Computed values

When a neutral vacancy on the oxygen sublattice in α-quartz SiO2 (P3_121) (O-rich limit, 27-atom supercell) is calculated with SevenNet-l3i5 (machine-learned potential), the E_f is 5.57 eV. When Sc5MnAl2C2 (I4/mmm) is calculated with DFT (PBEsol), the volume is 16.7 Å³/atom. We ran optB88-vdW on NaAgP4Bi2Se12 (P1) (remark: doubtful: it includes the strain energy of another functional's geometry) and found that its ΔHf is -0.23 eV/atom. When a substitutional yttrium impurity at the hafnium site (site 1 of 2) in Hf2NbTi5Si8 (Pmm2) (1 of 4 replaced) is calculated with DFT (LDA), the electronic DOS in a window of about ±0.4 eV centered on the Fermi energy is 0.599 states/eV per atom. When Ta2WCN2 (Pm) is calculated with DFT (PBEsol), the volume is 11.2 Å³/atom. We ran DFT (r2SCAN) on HfVS4 (C2/m) and found that its electronic DOS in a window of about ±0.2 eV centered on the Fermi energy is 0.325 states/eV per atom, its spin polarisation near the Fermi level is 88.90 % and its largest on-site spin moment is 1.128 μ_B. We ran DFT (PBE) on In substituting for Zr in BaSrHfZrO6 (P4/mmm) (1 in 4) (remark: doubtful) and found that its total spin moment per cell is 0.390 μ_B and its largest on-site spin moment is 0.033 μ_B. When VB2 (Cmmm) is calculated with DFT (PBE), the electronic DOS in a window of about ±0.4 eV centered on the Fermi energy is 0.411 states/eV per atom, the Drude plasma energy ħω_p averaged over directions is 5.987 eV and the mean ρ0 × λ over crystal directions is 7.189 10⁻¹⁶ Ω m². When a neutral zirconium interstitial in HfZrO3S (Pmm2) (24-atom supercell, referenced to the pure elements) is calculated with DFT (PBE) (remark: doubtful: it includes the strain energy of another functional's geometry), the E_f is 1.13 eV. When the (111) facet of Au3Zn (Pm-3m) (11.6 Å thick film) is calculated with DFT (LDA), the workfunction is 5.25 eV. We ran DFT (r2SCAN) on a substitutional antimony impurity at the germanium site in ordered Ge0.25Si0.75 (Pmc2_1) (1 of 8 replaced) and found that its substitution energy E_sub is 1.16 eV. When the (010) facet of ZrGeSi (Fdd2) (6.8 Å thick film) is calculated with DFT (PBE), the surface formation energy is 1.58 J m-2. We ran DFT (PBE) on the (10-10) facet of TaMoN2 (P-3m1) (7.5 Å thick film) (remark: doubtful: it includes the strain energy of another functional's geometry) and found that its surface formation energy is 2.07 J m-2. When the (110) surface of B2 CoFe (Pm-3m) (5.9 Å film) is calculated with DFT (PBEsol) (remark: doubtful), the spin polarisation near the Fermi level is -60.01 %. When a 2D slab of ordered Sn0.5Ge0.5Se (Pmc2_1) (2-layer) is calculated with rev-vdW-DF2, the ⟨dNN⟩ is 2.634 Å, the height difference Δz between the highest and lowest atoms is 8.454 Å and the average interlayer spacing is 5.611 Å. When L10 NiPd is calculated with revTPSS (remark: doubtful: the cell and its end members may not have kept one structure), the enthalpy of mixing ΔH_mix with respect to pure Fm-3m nickel and Fm-3m palladium is 38.80 meV/atom. When a 2D slab of Hf2ZrSe2S4 is calculated with DFT (PBE) (remark: doubtful: it includes the strain energy of another functional's geometry), the alloy formation energy referenced to the corresponding Hf2ZrSe6 and Hf2ZrS6 sheets is -0.736 meV/atom. We ran DFT (PBE) on TiNbGe4 (F222) (remark: without LO-TO splitting) and found that its ω_max(Γ) is 278 cm^-1. We ran optB88-vdW on the (001) facet of ZnSb2 (Pa-3) (13.1 Å thick film) and found that its electronic DOS in a window of about ±0.2 eV centered on the Fermi energy is 0.502 states/eV per atom. Measurements on Ge (Fd-3m) find a = 5.65 Å (experimental reference value) and a density of 5.35 g/cm³ (diamond cubic, given as specific gravity). We ran DFT (PBE) on Ge and found that its lattice parameter a is 5.770 Å, its theoretical density is 5.023 g/cm³, its ⟨dNN⟩ is 2.498 Å and its average distance from Ge to its 4 nearest neighbors is 2.498 Å. When a sheet of WSeS is calculated with DFT (PBE) (remark: doubtful), the ionisation energy is 5.07 eV. We ran hybrid DFT (HSE06) on a 2D slab of ordered Hf0.5Zr0.5SeTe (remark: doubtful: it includes the strain energy of another functional's geometry) and found that its alloy formation energy referenced to the corresponding HfSeTe and ZrSeTe sheets is -0.342 meV/atom. When Li3PS2Se2 (Fmm2) is calculated with DFT (PBEsol), the calculated minimum direct energy gap is 2.183 eV. In the lab, LiIrGa2 (Fm-3m) shows a volume of 13.53 Å³/atom (diffraction). We ran DFT (r2SCAN) on LiIrGa2 (Fm-3m) and found that its volume is 13.7 Å³/atom. When a (010) surface slab of InGaAlAs3 (~10 Å thick ({100} of the parent tetragonal lattice), outermost As replaced by Sb) is calculated with DFT (PBE), the calculated minimum direct energy gap is 0.451 eV. We ran DFT (LDA) on the (010) facet of AlGa5As6 (Cm) (18.3 Å thick film) (remark: doubtful: it includes the strain energy of another functional's geometry) and found that its surface formation energy is 0.79 J m-2. When a neutral Ni vacancy in CoNi3Si8 (Pm-3m) (24-atom cell, from the pure elements) is calculated with DFT (PBE), the E_f is 2.51 eV. We ran DFT (PBEsol) on neutral lithium at an interstitial site in LaYCl6 (P-6) (supercell size: 24 atoms) and found that its max. displacement of host atoms is 0.150 Å. We ran revPBE on P substituting for Ge (next to 1 Ge and 3 Si) in Ge3Si (R3m) (1 in 21) and found that its calculated largest gap near EF is 0.358 eV and its calculated energy gap between occupied and unoccupied states is 0.000 eV. When ordered Na1.5Li0.5CO3 (Cm) is calculated with DFT (PBEsol), the mean high-frequency relative permittivity is 2.359 and the isotropically averaged refractive index n(λ → ∞) is 1.536. We ran DFT (PBEsol) on the (100) surface of YSc4N5 (C2/m) (18.6 Å film) and found that its ⟨dNN⟩ is 2.161 Å, its slab thickness between the outermost nuclei is 17.15 Å and its minimum nearest-neighbour distance is 2.007 Å. When the (11-20) surface of PbSnSSe (R3m) (10.7 Å film) is calculated with r²SCAN+rVV10, the electron affinity χ is 3.79 eV.